- Bi2O2Te (I4/mmm), -0.8% biaxial strain in the (110) plane: r2SCAN meta-GGA calculated direct band gap 1.390 eV
- CdS (P42/mnm), -2.4% uniaxial strain along [110]: DD-r²SCANH+SOC calculated direct band gap 2.806 eV; vs experimental value: unstrained CdS (greenockite, P63mc): band gap 2.4 eV
- Ca₂AuAs (calcium gold arsenide) (No. 225): HSE06 hybrid DFT calculated direct band gap 0.403 eV
- Cd2SiS4 (I-42m): DFT-LDA calculated direct band gap 2.456 eV
- chalcopyrite AgAlTe₂, +1.6% biaxial strain in the (110) plane: HISS+SOC calculated direct band gap 2.145 eV; vs experimental value: unstrained AgAlTe2 (I-42d): band gap 2.27 eV
- Bi₂O₂Se (No. 139), +3% biaxial strain in the (110) plane: SCAN+rVV10 calculated direct band gap 1.387 eV
- K₂RbLaI₆ (potassium rubidium lanthanum iodide) (No. 146): r²SCAN0 calculated direct band gap 5.790 eV
- LiThNSe (R-3m), +4.5% shear strain between [11-20] and [1-100]: HSE06 hybrid DFT calculated direct band gap 2.895 eV, E_strain 5.427 meV per atom, τ 2.038 GPa
- Cd₂OS (No. 156), at 1.5 GPa: r²SCANh calculated direct band gap 0.488 eV
- Mg₂Hg₂Se₃Te (No. 156), +2% biaxial strain in the (0001) plane: GW (G₀W₀@HSE06) calculated direct band gap 1.002 eV
- HfO2 (P42/nmc), +3% biaxial strain in the (110) plane, other dimensions held: B1WC calculated direct band gap 6.062 eV; vs experimental value: unstrained HfO2 (monoclinic, P21/c): smallest direct gap 5.61 eV (powder, 300 K, diffuse reflectance)
- Sn₂PbSiO₈ (No. 65): HSE06 hybrid DFT calculated direct band gap 1.909 eV
- MgSiO₃ (No. 12): HSE06 hybrid DFT calculated direct band gap 6.891 eV; vs experimental value: MgSiO3 (enstatite, Pbca): band gap 8.8 eV (300 K, normal-incidence specular reflectance)
- Mg₂AuGaSe₄ (magnesium gold gallium selenide) (No. 121), at 6 GPa: r2SCAN meta-GGA calculated direct band gap 1.698 eV
- ordered Mg₀.₅Zn₀.₅O (No. 65), -1.5% biaxial strain in the (001) plane: HSE06 hybrid DFT calculated direct band gap 3.748 eV; vs experimental value: Mg0.5Zn0.5O (alloy, P63mc): band gap 4.5 eV (film)
- Sc2PbSnO6 (R-3): r2SCAN meta-GGA calculated direct band gap 3.806 eV